First-principles data

Zn4S3Se (P-43m); PBEsol (remark: without LO-TO splitting); highest Γ-point phonon frequency: 310 cm-1
B2AlN3 (P3m1); PBEsol (remark: without LO-TO splitting); highest Γ-point phonon frequency: 1158 cm-1
rock-salt KBr (Fm-3m); PBE (remark: without LO-TO splitting); highest Γ-point phonon frequency: 101 cm-1; vs experimental value: KBr (Fm-3m): highest zone-centre phonon = 115 cm⁻¹ (film, far-infrared transmission)
zincblende InP (F-43m), uniaxial strain ε = +0.75% along [001]; PBEsol (remark: without LO-TO splitting); highest Γ-point phonon frequency: 295 cm-1; vs experimental value: unstrained InP (zincblende, F-43m): highest zone-centre phonon = 308.2 cm⁻¹ (4.2 K, quoted from earlier work)
NiCuAl (Imm2); LDA (remark: without LO-TO splitting); highest Γ-point phonon frequency: 320 cm-1
MgZnO2 (R3m), biaxially strained by +0.75% in the (0001) plane; PBEsol (remark: without LO-TO splitting); highest Γ-point phonon frequency: 537 cm-1
L12 Ni3Ge (Pm-3m); PBEsol (remark: without LO-TO splitting); highest Γ-point phonon frequency: 299 cm-1
CaAl2S4 (I-4); PET-OMat-S (machine-learned potential) (remark: doubtful: it relaxed to a cell whose proportions differ from the given one's by over 8%; without LO-TO splitting); highest Γ-point phonon frequency: 451 cm-1
hcp Re (P63/mmc), +1.5% biaxial strain in the (10-10) plane; EAM (force field) (remark: without LO-TO splitting); highest Γ-point phonon frequency: 241 cm-1
TiVSiGe (Cmm2); PBEsol (remark: without LO-TO splitting); highest Γ-point phonon frequency: 388 cm-1
MgZnSe2 (R-3m); PBEsol (remark: without LO-TO splitting); highest Γ-point phonon frequency: 269 cm-1
MgIn2GeN4 (I-4); PET-OMAD-S (machine-learned potential) (remark: without LO-TO splitting); highest Γ-point phonon frequency: 668 cm-1
NbMo2 (P-3m1); PET-MAD-S 1.6 (machine-learned potential) (remark: without LO-TO splitting); highest Γ-point phonon frequency: 194 cm-1
rocksalt BaTe; PBE (remark: without LO-TO splitting); highest Γ-point phonon frequency: 89 cm-1
fluorite-type PtGa2; PBEsol (remark: without LO-TO splitting); highest Γ-point phonon frequency: 171 cm-1
rock-salt TiN (Fm-3m), +2.4% uniaxial strain along [111], other dimensions held; MEAM (force field) (remark: without LO-TO splitting); highest Γ-point phonon frequency: 527 cm-1